First-principles data

Ga₆Se₅S, 2D form / rev-vdW-DF2 (remark: doubtful) / electron affinity 4.26 eV
Ba2ZrSnO6 in Fm-3m / DFT-HSE06 / calculated smallest direct gap 5.931 eV [expt.: BaZr0.5Sn0.5O3 (alloy, Pm-3m): band gap = 4.2 eV (UV-vis diffuse reflectance at room temperature)]
Li₄CaCdGe₂ in R3̄m / revTPSS / calculated band gap 0.00 eV
RuPdGe in P4/nmm / DFT-r2SCAN (remark: doubtful) / volume 15.4 Å³ per atom